Simulation summary

* magnesite (MgCO3) (space group R-3c): HSE06 computed band gap 7.16 eV
* Co8Ni3 (space group C2/m, no. 12): r2SCAN computed band gap 0.00 eV
* Ag8Cd15Al8IrO32 (space group I-4, no. 82): HSE06 computed band gap 0.00 eV
* Mg8Hg3OsS12 (space group P1, no. 1): HSE06 computed band gap 1.22 eV
* CsSc(SeO3)2 (space group P63, no. 173): HSE06 computed band gap 5.84 eV; vs experiment: CsSc(SeO3)2 (Pnma): optical gap 5.2 eV (298 K, UV-vis diffuse reflectance)
* Ba3SrMg2Si4O14 (space group Cm): HSE06 computed band gap 6.29 eV
* BaZn(CO3)F2 (space group P63/m, no. 176): HSE06 computed band gap 7.02 eV
* In8As7N (space group F-43m, no. 216): HSE06 computed band gap 0.00 eV